Compound  Space group  Case  Theory  Remark  Result  measured
Y4PAsBi2  P2/m  -  HSE06  -  calculated band-gap energy 0.00 eV  -
YTlSe2  P6_3/mmc  biaxial ε_∥ = +2%, (0001) plane  r2SCAN  without LO-TO splitting  highest-frequency Γ mode without LO–TO splitting 219 cm⁻¹  -
InTe  R3m  under biaxial strain of -4.5% in the (0001) plane, other dimensions fixed  rev-vdW-DF2  without LO-TO splitting  highest-frequency Γ mode without LO–TO splitting 212 cm⁻¹  -
Ca2Zn2SiGa  P-6m2  -  SG4  -  DOS within ~0.2 eV of E_F 0.440 states/eV per atom  -
AgAlS2  P3m1  -2.4% biaxial strain in the (11-20) plane  PET-OMAD-S+D3(BJ) (machine-learned potential)  -  atomic volume 16.9 Å3/atom  unstrained AgAlS2 (P3m1): volume 18.14 Å³/atom (diffraction)
Zr2AgIn  P4/mmm  -  WC  -  DOS within ~0.2 eV of E_F 0.779 states/eV per atom; average band velocity magnitude at E_F 3.678 10⁵ m/s  -
ordered W0.25Mo0.75Se2  P-6m2  under uniaxial strain of +0.75% in the [11-20] direction  vdW-DF-cx  -  calculated band-gap energy 0.90 eV  -
ordered In0.25Al0.75N  R3m  -  PBE0-1/3  -  calculated direct band gap 3.830 eV  -
Ni2AuSn2  P3m1  under an applied pressure of 3 GPa  PET-OMat-S (machine-learned potential)  without LO-TO splitting  highest-frequency Γ mode without LO–TO splitting 236 cm⁻¹  -
Rb2NaIrCl6  Fm-3m  -  MACE-MPA-0+D3(BJ) (machine-learned potential)  -  speed of sound (longitudinal, polycrystalline) 3.409 km/s; speed of sound (shear waves, polycrystal) 1.926 km/s; Θ_D (elastic) 214.6 K  -
ScAuSn  P6_3mc  -  PBEsol  -  calculated band-gap energy 0.00 eV  -
B2 TiCo  Pm-3m  -  MS2  -  magnetization M 0.47 μ_B/atom  -
InGa2Al3Sb6  P3m1  +1% biaxial strain in the (11-20) plane  PBEsol  -  frequency of the lowest Γ-point optical mode (negative values denote imaginary frequencies) 27.07 cm⁻¹  -
Y6In2GaP3  C2/m  -  PBEsol  -  DOS within ~0.4 eV of E_F 0.496 states/eV per atom  -
RhO2F6  P-1  at 8 GPa  HSE06+D3(BJ)  -  magnetization M 0.11 μ_B/atom  -
TaPt2S3Se3  P3m1  under uniaxial strain of -2.4% in the [1-100] direction  r²SCAN+rVV10  -  DOS within ~0.2 eV of E_F 0.229 states/eV per atom  -
high-temperature tetragonal NbPO5  -  under biaxial strain of +1.6% in the (100) plane, other dimensions fixed  HSE06  without LO-TO splitting  highest-frequency Γ mode without LO–TO splitting 1169 cm⁻¹  -
AlTeS  Cmcm  under an applied pressure of 4.5 GPa  PBEsol  -  lattice constant a 3.593 angstrom; cell length b 13.18 angstrom; lattice parameter c 5.285 angstrom; mass density 4.956 g/cm3; mean nearest-neighbour distance 2.485 angstrom; mean distance between the aluminum site and the 6 closest atoms 2.580 angstrom  -
RbAuS2  Pmmm  -  PET-OMat-S (machine-learned potential)  -  bulk modulus B_0 24 GPa  -
L12 CrPd3  -  -  HSE06  not the ground state  atomic volume 15.0 Å3/atom  -
Ba4In2AlGaO10  Imm2  -  AM05  -  CBM effective mass 0.28 m₀  -
Al5P2AsN2  I-4m2  under an applied pressure of 1.5 GPa  HSE06  -  atomic volume 15.8 Å3/atom  -
LaYSe3  Fdd2  -  r2SCAN  -  hole eff. mass (directional harmonic avg.) 0.717 m₀; highest zone-center phonon frequency of the computed cell 218.0 cm⁻¹; mixing energy relative to La2Se3 and Y2Se3 in the Fddd structure 19.49 meV atom⁻¹  -
RbK2LaBr6  R3  biaxial ε_∥ = -0.5%, (0001) plane  PBEsol  -  frequency of the lowest Γ-point optical mode (negative values denote imaginary frequencies) 33.53 cm⁻¹; one-third of the trace of the high-frequency dielectric tensor 2.732; n_∞ (orientational average) 1.653; extraordinary minus ordinary refractive index -0.001  -
WO3  P2_1/c  shear strain of +1.2% between the [001] and [010] directions  HSE06  -  frequency of the lowest Γ-point optical mode (negative values denote imaginary frequencies) 23.30 cm⁻¹  -
Mg3Y2La  P4/mmm  -  MACE-MPA-0 (machine-learned potential)  -  frequency of the lowest Γ-point optical mode (negative values denote imaginary frequencies) 69.52 cm⁻¹  -
La4C3  I-43d  -  PBEsol  without LO-TO splitting  highest-frequency Γ mode without LO–TO splitting 421 cm⁻¹  -
chalcostibite CuSbS2  Pnma  -  r2SCAN  without LO-TO splitting  highest-frequency Γ mode without LO–TO splitting 340 cm⁻¹  CuSbS2 (orthorhombic chalcostibite, Pnma): highest zone-centre phonon 332 cm⁻¹ (film, Raman spectroscopy)
BaReN3  Cmcm  -  PBEsol  -  Θ_D (elastic) 297.2 K  -
Cd6HfO8  Fm-3m  -  HSE06  -  calculated band-gap energy 1.56 eV  -
Cd4ZnS3Se2  Imm2  -  Stillinger-Weber (force field)  -  shear modulus (VRH average) 34.48 GPa; E_VRH 87.19 GPa; Poisson's ratio (Voigt–Reuss–Hill average) 0.265; speed of sound (longitudinal, polycrystalline) 4.574 km/s; speed of sound (shear waves, polycrystal) 2.588 km/s; Θ_D (elastic) 293.8 K  -
YTlGeCl6  P312  -  SevenNet-l3i5 (machine-learned potential)  -  frequency of the lowest Γ-point optical mode (negative values denote imaginary frequencies) -28.31 cm⁻¹  -